Simulation summary

| compound | space group | functional | energy of formation [eV per atom] | measured |
|---|---|---|---|---|
| beryllium aluminate | P-3m1 | hybrid DFT (HSE06) | -3.03 | BeAl2O4 (Pnma): formation enthalpy = -2301 kJ/mol, or -3.407 eV/atom (298 K, Kubaschewski's thermochemical tables) |
| D019 WIr3 | - | DFT (r2SCAN) | -0.37 | - |